First-principles data

We ran PET-OMat-S (machine-learned potential) on CSi7 (P-4m2) and found that its Hill shear modulus is 65.18 GPa, its VRH-averaged elastic modulus E is 160.9 GPa, its elastic stiffness coefficient c11 is 187.6 GPa, its elastic stiffness coefficient c12 is 45.60 GPa, its elastic stiffness coefficient c13 is 67.00 GPa and its elastic stiffness coefficient c33 is 175.3 GPa. When α-Si3N4 (P31c) is calculated with DFT (PBEsol), the calculated energy gap is 4.6 eV. In the lab, it shows an optical gap of 5.6 eV (powder, diffuse reflectance edge). We ran DFT (PBE) on Si2CGe (R3m) (+1.6% biaxial strain in the (0001) plane, other dimensions held) and found that its mean nearest-neighbor separation is 2.059 angstrom, its smallest first-neighbour distance of silicon is 1.923 angstrom and its longest center-to-vertex distance in the Si coordination polyhedron is 2.096 angstrom. We ran MACE-MPA-0 (machine-learned potential) on FeGa2Te4 (P-42m) (at 3 GPa) and found that its volume per atom is 29 Å³ per atom. We ran DFT (PBEsol) on a 2D slab of HfSSe (+3.2% uniaxial strain along a shortest lattice vector, other dimensions held) (remark: doubtful) and found that its electron affinity χ is 5.0 eV. When a sheet of As2Se3 is calculated with PBE+D3(BJ), the electron affinity χ is 4.3 eV. We ran PET-OMat-S (machine-learned potential) on ordered Ga2S1.5Te1.5 (Immm) (at 4 GPa) and found that its volume per atom is 21 Å³ per atom. When GeSb2Se2Te2 (R-3m) (+1.5% biaxial strain in the (0001) plane) is calculated with DFT (PBEsol), the average DOS within approximately ±0.2 eV of the Fermi level is 0.113 states/eV per atom, the strain energy is 2.546 meV/atom and the avg. in-plane stress (+ = tension) is 1.102 GPa. When Mn3Fe3Sn2 (P-6m2) (+1.5% biaxial strain in the (0001) plane) is calculated with DFT (PBE), the average DOS within approximately ±0.2 eV of the Fermi level is 0.884 states/eV per atom, the degree of spin polarisation around E_F is 1.43 %, the highest spin moment of any atom is 2.054 μB, the strain energy is 4.683 meV/atom and the avg. in-plane stress (+ = tension) is 3.539 GPa. We ran SevenNet-l3i5 (machine-learned potential) on LiBSiSe4 (I-4) and found that its Hill shear modulus is 17.45 GPa, its VRH-averaged elastic modulus E is 43.86 GPa, its elastic stiffness coefficient c11 is 51.02 GPa, its elastic stiffness coefficient c12 is 11.32 GPa, its elastic stiffness coefficient c13 is 25.07 GPa and its elastic stiffness coefficient c33 is 46.94 GPa. We ran GFN1-xTB (tight binding) on Al7GaP4As4 (Pmm2) (remark: without LO-TO splitting) and found that its ω_max(Γ) is 396 cm-1. We ran r2SCAN meta-GGA on VZr (Pm-3m) (+2.4% uniaxial strain along [001]) and found that its net magnetization is 0.0 μB per atom.